Calculated properties

CuAg2Sn (space group Fm-3m), on the lattice of LiAg2Sn by LDA -> DOS near EF (about ±0.2 eV) 0.211 states/eV per atom, average band velocity magnitude at EF 12.01 10⁵ m/s
HgAl₂S₄ (space group No. 82) by r2SCAN -> mean atomic volume 23 Å³/atom [measured: volume = 22.07 Å³/atom (diffraction)]